Computed values

Crystal & Space group & Case & expt. & Method & Remark & Result \\
\hline
SrBiVO$_5$ & P-1, #2 & O-site F (site 3 of 5), 1/20 substitution & - & DFT-r2SCAN & doubtful & calculated largest gap near E$_F$ 2.689 eV \\
Cd$_2$Zn$_2$S$_3$Se & R3m, #160 & Cd-site Sb (site 1 of 2), 1/8 substitution & - & AM05 & doubtful: the cell's symmetry or starting geometry may have kept it from a lower structure & calculated largest gap near E$_F$ 1.067 eV; calculated highest occupied to lowest unoccupied eigenvalue gap 0.000 eV \\
MgInGaO$_4$ & Imma, #74 & In-site Si, 1/4 substitution & - & optB88-vdW & - & calculated largest gap near E$_F$ 1.984 eV; calculated highest occupied to lowest unoccupied eigenvalue gap 0.000 eV \\
Al$_6$AsP$_5$ & Cm, #8 & - & - & PBEsol+SOC & - & calculated largest gap near E$_F$ 1.362 eV; calculated highest occupied to lowest unoccupied eigenvalue gap 1.362 eV \\
M-type GdTaO4 & C2/c & Pt substituting for Ta, 1 in 4 & - & HISS & - & calculated largest gap near E$_F$ 2.091 eV; calculated highest occupied to lowest unoccupied eigenvalue gap 2.054 eV; net spin magnetic moment per cell 29 μB; largest on-site spin moment 6.940 μB \\
Rb$_4$PbBr$_6$ & R-3c, #167 & neutral Br monovacancy, 44-atom supercell & - & DD-RSH-CAM & doubtful & calculated largest gap near E$_F$ 2.972 eV \\
Rb2LiVO4 & Cmc21 & - & optical gap 3.8 eV (at an unstated temperature, by diffuse reflectance, on a polycrystalline sample) & DFT-r2SCAN & - & calculated largest gap near E$_F$ 4.388 eV; calculated highest occupied to lowest unoccupied eigenvalue gap 4.388 eV \\
Cs2ZrO3 & Cmcm & neutral Zr vacancy, 36-atom cell & - & DFT-HSE06 & - & calculated largest gap near E$_F$ 1.683 eV; calculated highest occupied to lowest unoccupied eigenvalue gap 0.611 eV; net spin magnetic moment per cell 4 μB; largest on-site spin moment 0.988 μB \\
TiSi$_2$C$_3$ & Imm2, #44 & Si-site Ga, 1/10 substitution & - & DFT (LDA) & - & calculated largest gap near E$_F$ 0.991 eV; calculated highest occupied to lowest unoccupied eigenvalue gap 0.000 eV \\
FrAgS & Cmcm, #63 & - & - & DFT-r2SCAN & - & calculated largest gap near E$_F$ 2.102 eV; calculated highest occupied to lowest unoccupied eigenvalue gap 2.102 eV \\
In$_2$Ga$_3$P$_5$ & I-4m2, #119 & - & Ga0.6In0.4P (alloy, F-43m): band gap 1.85 eV (approximate, 30-35 nm film made by In ion implantation into GaP(111) and annealing) & DD-r²SCANH & - & calculated largest gap near E$_F$ 2.031 eV; calculated highest occupied to lowest unoccupied eigenvalue gap 2.031 eV \\
Cd$_2$Zn$_2$SSe$_3$ & Amm2, #38 & - & - & HISS & - & calculated largest gap near E$_F$ 2.297 eV; calculated highest occupied to lowest unoccupied eigenvalue gap 2.297 eV \\
AgAlTe2 & I-42d & Re substituting for Ag, 1 in 8 & undoped AgAlTe2 (chalcopyrite, I-42d): band gap 2.2 eV & DFT-HSE06 & - & calculated largest gap near E$_F$ 0.715 eV; calculated highest occupied to lowest unoccupied eigenvalue gap 0.715 eV; net spin magnetic moment per cell 2 μB; largest on-site spin moment 1.287 μB \\
gamma-Ba$_4$Ta$_2$O$_9$ & P6$_3$/m, #176 & Ba-site Lu (site 3 of 3), 1/8 substitution & - & DFT-PBEsol & - & calculated largest gap near E$_F$ 3.048 eV; calculated highest occupied to lowest unoccupied eigenvalue gap 0.319 eV \\
Ba$_2$In$_2$O$_5$ & Pmm2, #25 & In-site Cd (6-fold site), doped with 12.5% cadmium & Ba2In2O5 (Ima2): optical gap 2.94 eV (at an unstated temperature, by diffuse reflectance spectroscopy, on a polycrystal) & DFT-HSE06 & doubtful: the k-mesh, or the interpolation on it, may be too coarse & calculated largest gap near E$_F$ 1.110 eV; net spin magnetic moment per cell 0.500 μB; largest on-site spin moment 0.101 μB \\
2H-YCuO$_2$ & - & Y-site Lu, 1/8 substitution & undoped YCuO2 (phase not stated): optical gap 3.5 eV & DSH & - & calculated largest gap near E$_F$ 4.915 eV; calculated highest occupied to lowest unoccupied eigenvalue gap 4.915 eV \\
Pb$_2$SSe & Pm, #6 & neutral S monovacancy (site 2 of 3), 24-atom supercell & undoped PbS0.5Se0.5 (alloy, Fm-3m): band gap 0.33 eV (300 K) & DFT-r2SCAN & doubtful: this method may have relaxed the cell to another structure than the given one & calculated largest gap near E$_F$ 0.241 eV; calculated highest occupied to lowest unoccupied eigenvalue gap 0.241 eV \\
Cs$_2$PtF$_4$Cl$_2$ & I4/mmm, #139 & - & - & DFT-HSE06 & - & calculated largest gap near E$_F$ 3.529 eV; calculated highest occupied to lowest unoccupied eigenvalue gap 3.529 eV \\
Zn$_7$S$_2$Te$_5$ & R3m, #160 & neutral antisite Te on the Zn sublattice (site 7 of 7), 42-atom supercell & - & DFT-HSE06 & - & calculated largest gap near E$_F$ 1.250 eV; calculated highest occupied to lowest unoccupied eigenvalue gap 1.250 eV \\
wurtzite-stannite Cu$_2$HgSiS$_4$ & - & Si-site vanadium, 1/4 substitution & - & DSH & - & calculated largest gap near E$_F$ 1.902 eV; calculated highest occupied to lowest unoccupied eigenvalue gap 1.902 eV; net spin magnetic moment per cell 1 μB; largest on-site spin moment 1.127 μB \\
6H-ZnS & P6$_3$mc, #186 & Zn-site Au (site 1 of 3), 1/24 substitution & undoped ZnS (6H, P63mc): band gap 3.84 eV & DFT-HSE06 & doubtful: the run may have ended in a false, metastable or unconverged electronic or spin state & calculated largest gap near E$_F$ 2.617 eV; calculated highest occupied to lowest unoccupied eigenvalue gap 0.000 eV; net spin magnetic moment per cell 0.000 μB; largest on-site spin moment 0.000 μB \\
Cd$_4$HgS$_2$Se$_3$ & Cm, #8 & - & - & HLE17 & - & calculated largest gap near E$_F$ 0.951 eV; calculated highest occupied to lowest unoccupied eigenvalue gap 0.951 eV \\
wurtzite-derived Mg$_2$PN$_3$ & - & P-site Bi, 1/8 substitution & undoped Mg2PN3 (Cmc21): band gap 5.0 eV (powder, diffuse reflectance) & HISS & - & calculated largest gap near E$_F$ 4.115 eV; calculated highest occupied to lowest unoccupied eigenvalue gap 4.115 eV \\
Ga$_3$Al$_3$P$_4$As$_2$ & Pm, #6 & As-site Sb (next to 1 Al and 3 Ga), 1/4 substitution & - & DFT-HSE06 & - & calculated largest gap near E$_F$ 1.805 eV; calculated highest occupied to lowest unoccupied eigenvalue gap 1.805 eV \\